- SrCoTi2O6 (Pmn21): r2SCAN+U formation enthalpy -2.92 eV per atom
- Li5Mn4Ga5CrTe15 (Cm): r²SCAN D_calc 4.67 g/cc, formation energy with respect to competing phases 47 meV per atom, cohesion energy 3.06 eV per atom
- Sc2In2Te3Se (R-3m): r²SCAN formation enthalpy -1.06 eV per atom
- CoB (F-43m): HSE06 calculated smallest direct gap 0.74 eV
- α-BeH2 (Ibam): HSE06 calculated smallest direct gap 6.67 eV, D_calc 0.78 g/cc, formation energy with respect to competing phases -76 meV per atom [experiment: BeH2 (amorphous): density = 0.65 g/cm³ (298 K)]
- Co2Sn3Te3 (R-3): r²SCAN calculated band gap Eg 0.32 eV
- Gd8Sc8W7TeO48 (P1): r²SCAN formation energy with respect to competing phases 22 meV per atom
- Ba2Sn (Pnma): r2SCAN+rVV10 D_calc 5.04 g/cc, formation energy with respect to competing phases -63 meV per atom, cohesion energy 3.43 eV per atom
- Mo3S3Br (R-3): optB86b-vdW net spin moment 0.00 μ_B/atom
- YCoC (P42/mmc): PBEsol, Reuss's bound at 300 K Reuss-averaged bulk modulus at 300 K (PBEsol) 139.9 GPa
- Si2B3O6N (R32): r²SCAN formation enthalpy -2.29 eV per atom
- MgMnGe (Pnma): r²SCAN largest site-resolved magnetic moment 3.71 Bohr magnetons, magnetization 0.00 T, absolute value of the spin polarization at EF 0.00 %, FM stabilisation energy against the most favourable competing order -157 meV per magnetic atom [experiment: MgMnGe (P4/nmm): ordered moment = 2.9 μB (powder, for Mn, 2 K, neutron diffraction)]